First-principles data

- TiSi2TaC4 in P3m1, +1.6% biaxial strain in the (11-20) plane: PET-OMAD-S (machine-learned potential) E(ε) − E(0) 7.421 meV atom⁻¹, mean in-plane stress (negative in compression) 6.140 GPa
- monoclinic titanium niobium nitride Ti4NbN5 in C2/m, +2% uniaxial strain along [100]: GGA-PBE lattice parameter along the a axis 10.27 Å, lattice parameter b 3.005 Å, lattice parameter c 7.446 Å, ρ_calc 5.927 g/cm³, ⟨d_NN⟩ 2.119 Å, distance from niobium to the closest atom in its first coordination shell 2.182 Å
- cristobalite-type boron phosphate: GGA-PBEsol cell volume per atom 11 A^3/atom; vs experimental value: volume = 10.38 Å³/atom (diffraction)
- t-hafnium oxide, +1% biaxial strain in the (110) plane: WC E(ε) − E(0) 3.102 meV atom⁻¹, mean in-plane stress (negative in compression) 4.526 GPa
- tetragonal strontium scandium tantalum oxide Sr2ScTaO6 in P4/mmm: PW91 cell volume per atom 14 A^3/atom
- rhombohedral Sr2Cl2BrI in R3m: GLLB-SC orientationally averaged effective hole mass (harmonic average) 1.784 mₑ
- alpha-aluminum: GGA-PBEsol cell volume per atom 16 A^3/atom; vs experimental value: volume = 16.60 Å³/atom (diffraction)
- trigonal hafnium zirconium sulfide HfZrS4 in P-3m1, at 4 GPa: PBE+D3(BJ) calculated smallest valence-to-conduction band gap at the same k-point 1.174 eV
- orthorhombic lead tin sulfide PbSnS2 in Pmc21: rev-vdW-DF2 ρ_calc 6.372 g/cm³, ⟨d_NN⟩ 2.675 Å, lattice parameter along the a axis 4.105 Å, lattice parameter b 4.288 Å, lattice parameter c 11.55 Å, minimum Pb–neighbor distance d_min 2.827 Å; vs experimental value: PbSnS2 (teallite, GeS type, Pnma): density = 6.501 g/cm³ (298 K, X-ray diffraction)
- open-framework silicon (Si24), -3.6% uniaxial strain along [010], other dimensions held: HSE06@PBE calculated band gap E_g 0.8 eV; vs experimental value: unstrained Si (Si24, orthorhombic, Cmcm): band gap = 1.3 eV (direct, approximate value)
- ReSSe in P63mc: PBE+D3(BJ) bulk elastic modulus 56 GPa
- monoclinic rubidium indium bromide RbInBr4 in P21/c: GGA-PBEsol (remark: without LO-TO splitting) top zone-centre optical mode 221 1/cm
- cubic lead zinc rhenium oxide Pb2ZnReO6 in Fm-3m: SevenNet-l3i5 (machine-learned potential) aggregate compressional wave velocity V_P 4.297 km s⁻¹, isotropic aggregate V_S 1.932 km s⁻¹, Debye temperature Θ_D from the average sound velocity 274.9 K
- tetragonal hafnium tungsten nitride HfWN2 in P4/mmm: GGA-PBEsol density of states within about 0.2 eV of the Fermi energy 0.501 states/eV per atom, ⟨v_F⟩ 6.199 10⁵ m/s
- novgorodovaite (CaCH2O3Cl): GGA-PBEsol cell volume per atom 12 A^3/atom; vs experimental value: volume = 11.88 Å³/atom (diffraction)
- 2H-WSSe, +5.4% shear strain between [0001] and [11-20]: HSE calculated band gap E_g 1.3 eV; vs experimental value: WSSe (P3m1): optical gap = 1.89 eV (film, 1 layer, 4 K, reflectance contrast and photoluminescence)